Simulation summary

Task: estimate the TASK result for Li2SiWO6 (R-3) (ordering with R-3 symmetry, 100% of pairs unlike).
Answer: hole effective mass (harmonic mean over directions) 2.683 m_e

Task: estimate the r2SCAN meta-GGA result for CoAg3Al3 (R3m).
Answer: electronic density of states near the Fermi level (within about 0.2 eV) 0.339 states/eV per atom and largest on-site spin moment 1.706 μB

Task: estimate the SevenNet-l3i5 (machine-learned potential) result for K2Sb2SSe3 (P1).
Answer: Hill shear modulus 5.16 GPa, Young's modulus (Voigt–Reuss–Hill average) 13.42 GPa, Hill-averaged Poisson ratio 0.300, aggregate compressional wave velocity VP 2.245 km/s, transverse acoustic velocity vT in polycrystalline form 1.200 km/s and Debye temperature from elastic constants 122.9 K

Q: What does MS-B86bl give for B1 carborundum?
A: The V/N is 8 Å3/atom.
Measurements on SiC (24-layer polytype, R3m) find a volume of 10.37 Å³/atom (diffraction).

Task: estimate the r2SCAN+D3(BJ) result for Pt3Ti2S3Se7 (P3m1) (at 1 GPa).
Answer: electronic density of states near the Fermi level (within about 0.4 eV) 0.238 states/eV per atom

Task: estimate the DFT (PBEsol) result for InNi2PtSc4 (R-3m).
Answer: stiffness matrix element C33 176.6 GPa, stiffness matrix element C44 28.52 GPa, Hill-averaged Poisson ratio 0.358, aggregate compressional wave velocity VP 4.700 km/s, transverse acoustic velocity vT in polycrystalline form 2.208 km/s and Debye temperature from elastic constants 285.2 K

Q: What does revM11 give for MgCdHg4S6 (Cm)?
A: The computed VBM–CBM gap is 5.9 eV.

Task: estimate the PET-OMAD-S (machine-learned potential) result for K5CsP2 (P3m1).
Answer: bulk modulus K 14 GPa

Task: estimate the DFT (PBEsol) result for YTaO4 (P-4m2).
Answer: minimum optical phonon frequency ω_min at the Γ point (imaginary modes negative) -163.2 cm^-1

Q: What does r2SCAN meta-GGA give for Al2In2PAs3 (Cmmm) (remark: doubtful)?
A: The Im(ñ) at 589 nm is 1.147.

Task: estimate the DFT (PBEsol) result for cubic Rh2CuO4.
Answer: V/N 11 Å3/atom
In the lab, Rh2CuO4 (I41/amd) shows a volume of 10.76 Å³/atom (295 K, diffraction).

Q: What does r2SCAN meta-GGA give for MoW4TaN6 (P-6m2) ((11-20) biaxial strain, ε = -1.5%)?
A: The electronic density of states near the Fermi level (within about 0.4 eV) is 0.461 states/eV per atom, the elastic strain energy is 12.00 meV/atom and the mean in-plane normal stress in the tension-positive convention is -12.55 GPa.